{"formula": "Ba2Co2Ge2N", "sg": "P-1, No. 2", "xc": "r2SCAN meta-GGA", "field gradient Vzz (Ba) [×10²¹ V/m²]": 5.93, "field gradient's asymmetry (Ba)": 0.85, "quadrupole coupling size (Ba) [MHz]": 33.8, "highest NQR line (Ba) [MHz]": 18.8, "field gradient Vzz (Co) [×10²¹ V/m²]": 5.45, "field gradient's asymmetry (Co)": 0.50}
{"formula": "Sm3Ir2Si2", "sg": "Cmcm, No. 63", "xc": "r2SCAN meta-GGA", "elastic constant (C11) [GPa]": 226, "elastic constant (C12) [GPa]": 79.0, "elastic constant (C13) [GPa]": 97.2, "elastic constant (C22) [GPa]": 179, "elastic constant (C23) [GPa]": 76.1, "elastic constant (C33) [GPa]": 171}
{"formula": "TlScSb2O8", "sg": "Cmmm", "xc": "r2SCAN meta-GGA", "electron mass (along c) [m_e]": 0.26, "electron mass (along a) [m_e]": 0.29, "electron mass (along b) [m_e]": 0.37}
{"formula": "RbAcTa2O7", "sg": "P4/mmm, No. 123", "xc": "r2SCAN meta-GGA", "bulk modulus [GPa]": 88}
{"formula": "ScHfTaO6", "sg": "P42nm, No. 102", "xc": "r2SCAN meta-GGA", "elastic constant (C11) [GPa]": 279, "elastic constant (C12) [GPa]": 192, "elastic constant (C13) [GPa]": 146, "elastic constant (C33) [GPa]": 469, "elastic constant (C44) [GPa]": 103, "elastic constant (C66) [GPa]": 211}
{"formula": "Fe2PdPt", "sg": "Cmmm, No. 65", "xc": "r2SCAN meta-GGA", "permittivity at 633 nm (ε1)": -4.0, "permittivity at 633 nm (ε2)": 27}
{"formula": "CaSnO3", "sg": "C2/c", "expt.": "CaSnO3 (orthorhombic, Pnma): longitudinal speed of sound 6.97 km/s (polycrystal), transverse speed of sound 4.02 km/s (polycrystal)", "xc": "r2SCAN meta-GGA", "bulk over shear modulus": 2.12, "longitudinal sound speed [km/s]": 7.04, "transverse sound speed [km/s]": 3.79, "mean sound speed [km/s]": 4.23, "Debye temperature [K]": 543, "minimum lattice thermal conductivity [W/(m K)]": 1.5}
{"formula": "tetragonal tungsten bronze Ba3ZrTa4O15", "xc": "r2SCAN meta-GGA", "nearest neighbours (Ta–O) [Å]": 1.89, "nearest neighbours (Zr–O) [Å]": 2.00, "nearest neighbours (Ba–O) [Å]": 2.79}
{"formula": "Ba3Ni3Ga8", "sg": "Immm", "xc": "r2SCAN meta-GGA", "interband ε2 (0.5 eV)": 48, "interband ε2 (0.75 eV)": 31, "interband ε2 (1 eV)": 24, "interband ε2 (1.25 eV)": 27, "interband ε2 (1.5 eV)": 28, "interband ε2 (2 eV)": 19}
{"formula": "(C2H5N4)(NO3)", "sg": "Cc, No. 9", "expt.": "volume 10.00 Å³/atom (293 K, diffraction)", "xc": "r2SCAN+rVV10", "volume [Å³ per atom]": 9}
{"formula": "CoTa2Se5", "sg": "Cmcm", "xc": "r2SCAN+rVV10", "quadrupole coupling size (Ta) [MHz]": 594, "highest NQR line (Ta) [MHz]": 123}
{"formula": "C4H16Ga2MnN4S4", "sg": "C2/c, No. 15", "xc": "r2SCAN+rVV10", "bulk over shear modulus": 1.94, "longitudinal sound speed [km/s]": 4.16, "transverse sound speed [km/s]": 2.30, "mean sound speed [km/s]": 2.56, "Debye temperature [K]": 348, "minimum lattice thermal conductivity [W/(m K)]": 1.0}
{"formula": "La2Y3Rh2", "sg": "C2/m, No. 12", "xc": "r2SCAN meta-GGA", "magnetisation [T]": 0.019, "spin polarisation at Fermi level [%]": 4}
{"formula": "FrBaNbS4", "sg": "P21/m, No. 11", "xc": "r2SCAN+rVV10", "mean Bader basin volume (Fr) [Å³]": 43.2, "mean Bader basin volume (Ba) [Å³]": 27.1, "mean Bader basin volume (Nb) [Å³]": 14.1, "mean Bader basin volume (S) [Å³]": 35.2}
{"formula": "C13H12N4O", "sg": "P21, No. 4", "xc": "r2SCAN+rVV10", "energy above hull [meV/atom]": 241, "cohesive energy [eV/atom]": 5.05, "density [g/cm³]": 1.43}
{"formula": "Ag2Ni3F8", "sg": "C2/m, No. 12", "xc": "r2SCAN+U", "mean Bader basin volume (Ag) [Å³]": 21.4, "mean Bader basin volume (Ni) [Å³]": 8.9, "mean Bader basin volume (F) [Å³]": 13.4}
{"formula": "Rb2CoAgH6", "sg": "P-3m1, No. 164", "xc": "r2SCAN meta-GGA", "energy above hull [meV/atom]": 0.0, "cohesive energy [eV/atom]": 2.52, "density [g/cm³]": 3.77}
{"formula": "Y2TiIr4P3", "sg": "P-4m2, No. 115", "xc": "r2SCAN meta-GGA", "calculated band gap with spin-orbit coupling [eV]": 0.00}
{"formula": "PdRhTe4", "sg": "P2/m", "xc": "r2SCAN+rVV10", "reflectance (450 nm) [%]": 62, "reflectance (550 nm) [%]": 64, "reflectance (633 nm) [%]": 64, "reflectance (650 nm) [%]": 63}
{"formula": "Rb2NbO2F3", "sg": "Pnma, No. 62", "xc": "r2SCAN meta-GGA", "nearest neighbours (Nb–O) [Å]": 1.77, "nearest neighbours (Nb–F) [Å]": 2.02, "nearest neighbours (Rb–F) [Å]": 2.84}
{"formula": "elpasolite Cs2NaLaF6", "sg": "Fm-3m", "xc": "r2SCAN meta-GGA", "electrons per atom (filled shells, F 2p)": 5.7, "band centre from the valence band top (filled shells, F 2p) [eV]": -0.64}
{"formula": "Pt5SnGe", "sg": "P4/mmm, No. 123", "xc": "r2SCAN meta-GGA", "width of hyperbolic range [eV]": 0.00, "mean interband ε2 from 800 to 2500 nm": 32}
{"formula": "HgPt2Se3", "sg": "P-3m1", "xc": "r2SCAN meta-GGA", "absorption of a small sphere in water (400 to 700 nm) [μm²/μm³]": 13, "absorption of a small sphere in water (700 to 1350 nm) [μm²/μm³]": 5.6}
{"formula": "LiCdInF6", "sg": "P42nm", "xc": "r2SCAN meta-GGA", "mean Bader basin volume (Li) [Å³]": 3.2, "mean Bader basin volume (Cd) [Å³]": 14.3, "mean Bader basin volume (In) [Å³]": 11.3, "mean Bader basin volume (F) [Å³]": 15.1}